chromium boride (Cr3B4) [Immm], uniaxial strain ∥ [001]: -2.4% by PBEsol → cell volume per atom 7.7 Å³ per atom; vs measured: unstrained Cr3B4 (Immm): volume 8.20 Å³/atom (diffraction)